Al4 As1 Ga1 Sb4 in Cm by r²SCAN -> mean atomic volume 28 Å3/atom
Ag2 Nb1 O6 Ta1 in R-3 by PBEsol -> mean atomic volume 12 Å3/atom
Cu4Ag2GaSn in Amm2 by r²SCAN -> mean atomic volume 15 Å3/atom
ScNbS2Se2 in C2/m by PBE+D3(BJ) -> mean atomic volume 22 Å3/atom
high quartz (silicon dioxide) by PBEsol -> mean atomic volume 14 Å3/atom [observed: volume = 13.23 Å³/atom (diffraction)]
rocksalt tin monoselenide by PET-OMAD-S (machine-learned potential) -> mean atomic volume 26 Å3/atom [observed: volume = 27.27 Å³/atom (diffraction)]
Hf2Si in I4/mcm by LDA -> mean atomic volume 18 Å3/atom
rock-salt TiN in Fm-3m by PBE -> mean atomic volume 10 Å3/atom [observed: volume = 9.49 Å³/atom (diffraction)]
Ga1 Pt1 Sr1 Zn1 in R3m by PET-OMat-S (machine-learned potential) -> mean atomic volume 23 Å3/atom
Al1 As3 Ga2 In1 Sb1 in Cm by LDA -> mean atomic volume 25 Å3/atom
Au2 Cu1 Sn3 in P-3m1 by PBEsol -> mean atomic volume 21 Å3/atom
Cd5 Mg2 O8 Zn1 in Cm by r²SCAN -> mean atomic volume 15 Å3/atom